Bi2Li in C2/m was studied in r²SCAN+rVV10, where its formation energy equals -0.16 eV/atom.
Within r2SCAN meta-GGA, CrInBa2N4 in P-1 is found to have a volume of 17.8 Å³/atom.
Within r²SCAN+rVV10, Sn in I4/mmm (spin polarization neglected) is found to have a density of 6.50 g/cm³, a cohesive energy of 3.35 eV/atom and a states at Fermi level of 0.482 per eV per atom. In the lab, Sn (I41/amd) shows a cohesive energy of 3.12 eV per atom (sublimation energy). In the lab, Sn (β (white), I41/amd) shows a density of 7.31 g/cm³ (293 K).
NiTeSe5 in P1 was studied in r²SCAN+rVV10, where its volume equals 26.2 Å³/atom.
Mn2YSi2 in I4/mmm was studied in r2SCAN meta-GGA, where its gain of a spin spiral over the lowest collinear order equals 0.0 meV per magnetic atom, its twist of the spin spiral equals 0 ° per nm, its angle from collinear of the spiral's nearest spins that turn equals 0.00 ° and its share of a twist's cost that competing couplings take away equals 25 %.
TiF2 in P42/mnm was studied in r2SCAN meta-GGA, where its formation energy equals -3.14 eV/atom.
Within r2SCAN meta-GGA, MnPd5 in P6/mmm is found to have a formation energy of 0.06 eV/atom.
Within r2SCAN meta-GGA, CaCoBH in P4/nmm is found to have a magnetic moment of 0.00 μB/atom.
Mo2YKO8 in Pbcn was studied in r²SCAN+rVV10, where its shear modulus equals 19 GPa and its Young's modulus equals 49 GPa.
Within r²SCAN+D4, Bi2Sb2Se3 in R-3m is found to have a shear modulus of 19 GPa and a Young's modulus of 48 GPa.
Within r²SCAN+rVV10, WIn3O6 in P-1 is found to have a formation energy of -1.88 eV/atom.
In2Se3 in R3m was studied in r²SCAN+rVV10, where its formation energy equals -0.68 eV/atom. In experiments on it, the formation enthalpy is -275.8 kJ/mol (recommended value from an assessment of experiments).
BiNi2Mg in P3 was studied in r²SCAN+rVV10 (remark: the magnetic order is undecided), where its largest atomic moment equals 0.84 μB, its magnetisation equals 0.12 T, its size of the spin polarisation at Fermi level equals 33 % and its lead of parallel spins over the best other order equals 0.0 meV per magnetic atom.
RhMnLaO4 in P21/c was studied in r²SCAN+U, where its volume equals 12.4 Å³/atom.
Within PBEsol+DMFT at 600 K with a fixed double counting, paramagnetic, InCo3Fe2 in P-3m1 (double counting: fixed, bands: pbesol, kelvin: 600) is found to have a paramagnet's gap by DMFT of 0.0 eV, a paramagnet's largest lasting local moment along one axis by DMFT of 2.58 μB and a largest instantaneous local moment along one axis by DMFT of 2.79 μB.
Within PBEsol+DMFT at 600 K with J = 0.95 eV and a fixed double counting, paramagnetic, Mn2TiGe in Fm-3m (j: 0.95, double counting: fixed, bands: pbesol, kelvin: 600) is found to have a paramagnet's gap by DMFT of 0.0 eV, a paramagnet's largest lasting local moment along one axis by DMFT of 2.26 μB and a largest instantaneous local moment along one axis by DMFT of 2.90 μB.